Cd3Zn2Se3TeS in Cm, no. 8 / DFT-r2SCAN / calculated bandgap: 0.84 eV
Mg2RuH6 (magnesium ruthenium hydride) in Fm-3m, no. 225, (111) face, slab thickness = 11.4 Å / HSE12 / calculated bandgap: 4.95 eV
Na2BaSrB2O6 in Cm, no. 8 / vdW-DF3-opt2 / calculated bandgap: 3.76 eV
InGaSSe in P3m1, sheet, 2 layers / HISS / calculated bandgap: 2.38 eV
YNbSi (yttrium niobium silicide) in P4/nmm, no. 129, (100) face, slab thickness = 13.9 Å / DFT (LDA) / calculated bandgap: 0.00 eV
PbSnTeS in Pmmm / SCAN / calculated bandgap: 0.00 eV
Y2HfN3 (yttrium hafnium nitride) in P-3m1, no. 164, (10-10) face, slab thickness = 8.6 Å / DFT-HSE06 / calculated bandgap: 0.00 eV
AlBN2 in Pc, no. 7, (010) face, slab thickness = 5.6 Å / DFT-HSE06 / calculated bandgap: 3.80 eV
PbSe2 in I4/mcm, (100) surface, 6.4 Å film / HISS+SOC / calculated bandgap: 0.35 eV
2H-VSe2 in P6_3/mmc, no. 194, sheet, thickness 1 layer / HSE06+D3(BJ) / calculated bandgap: 0.87 eV
ordered Cd0.25Zn0.75S in R3m, no. 160 / r2SCAN+D3(BJ) / calculated bandgap: 2.13 eV [experiment: Cd0.25Zn0.75S (alloy, P63mc): band gap = 3.2 eV (film, optical absorption)]
Pd4Au3Sn in I4/mmm, (100) surface, 10.4 Å film / rev-vdW-DF2 / calculated bandgap: 0.00 eV
ordered Ga0.5Al0.5Sb in Pmn2_1, no. 31, (100) face, slab thickness = 4.3 Å / GW (G0W0 from r2SCAN) / calculated bandgap: 2.73 eV
Ir-Rh-Ni-Al compound IrRh2NiAl4 in R-3m, no. 166 / DFT-HSE06 / calculated bandgap: 0.00 eV
Cr-Ir-Rh-Pd compound CrIr5RhPd in P4/mmm, no. 123 / PBEsol+DMFT / calculated bandgap: 0.00 eV
Pb3CdS2Se2 in R-3m, (11-20) surface, 8.3 Å film / HISS+SOC / calculated bandgap: 2.00 eV
ordered In0.5Ga0.5As, (110) film, slab thickness of about 8 Å / DFT-PBEsol / calculated bandgap: 1.02 eV
Sn2Mo2S5Se3 in Cm, no. 8, sheet, thickness 1 layer / r2SCAN+D3(BJ) / calculated bandgap: 0.46 eV
Fr2NbBr6 (francium niobium bromide) in Fm-3m, no. 225, (110) face, slab thickness = 11.4 Å / DFT-HSE06 / calculated bandgap: 0.00 eV
Y2AsTe in C2/m / DFT-HSE06 / calculated bandgap: 0.00 eV
Ca-Pt-Ag compound Ca6Pt5Ag, (010) film, parent-cubic {110} orientation, thickness of about 7 Å, with replacement of the outermost calcium by magnesium / DFT-HSE06 / calculated bandgap: 0.00 eV
monoclinic Y2O3 in C2/m, no. 12, (001) face, slab thickness = 14.0 Å / HISS / calculated bandgap: 2.38 eV [experiment: bulk Y2O3 (cubic, Ia-3): band gap = 5.6 eV]
Co-Pd-Ni compound Co3PdNi2 in P-6m2, no. 187, (11-20) face, slab thickness = 7.6 Å / DFT-PBEsol / calculated bandgap: 0.00 eV
W-Pt-Zn compound WPt5Zn4 in P4/mmm, no. 123, (101) face, slab thickness = 8.3 Å / HSE03 / calculated bandgap: 0.00 eV